Calculated properties

## ZrHfSiGe (#31), (1 0 0) face, 5.7 Å film
PBE results
electronic DOS in a window of about ±0.2 eV centered on the Fermi energy: 0.394 states/eV per atom

## In2Sc3N5 (#71), neutral In(Sc) (site 2 of 2), 30-atom cell, from the pure elements
SevenNet-l3i5 (machine-learned potential) results
defect formation enthalpy ΔHf: 4.74 eV

## wurtzite CdSe (#186), As(Se), 1 in 18
rSCAN results
remark: doubtful: the moment doesn't fit the electron count, so bands are partly filled on this k-mesh
calculated widest DOS gap near the Fermi level EF: 0.840 eV
calculated HOMO-LUMO gap: 0.000 eV
expt.: undoped CdSe (hexagonal, P63mc): band gap 1.8 eV

## GeSi2N4 (#11), neutral V(N) (site 4 of 4), 28-atom cell
PBE results
mean outward NN displacement Δr around the defect: -0.064 Å
largest atomic shift in the host crystal: 0.215 Å

## BaLi4N2 (#141)
PET-OMAD-S (machine-learned potential) results
formation energy: -0.46 eV per atom

## stishovite (SiO2), (1 1 0) face, 5.9 Å film
HSE06@PBE results
EA: 3.34 eV
expt.: SiO2 (amorphous): electron affinity 0.9 eV (298 K)

## PtSnS4 (#10)
PBE+D3(BJ) results
electron effective mass: 0.48 m₀

## Ga5PAs4 (#160), (11-20) face, 6.0 Å film
PBEsol results
specific surface energy: 0.75 J/m²

## ScTeI, Sb substituting for Te in a sheet, 25% Sb
TPSS results
remark: doubtful
electron work function: 5.50 eV

## zincblende AlAs (#216)
rSCAN results
volume per atom: 22.9 A^3/atom
expt.: volume 22.67 Å³/atom (diffraction)

## Pd2BaPAs (#123), S(P), 12.5% S
PBEsol results
remark: doubtful
electronic DOS in a window of about ±0.4 eV centered on the Fermi energy: 0.423 states/eV per atom

## rock-salt ZrN (Fm-3m)
PBEsol results
electronic DOS in a window of about ±0.2 eV centered on the Fermi energy: 0.324 states/eV per atom
average Fermi velocity: 10.42 10⁵ m/s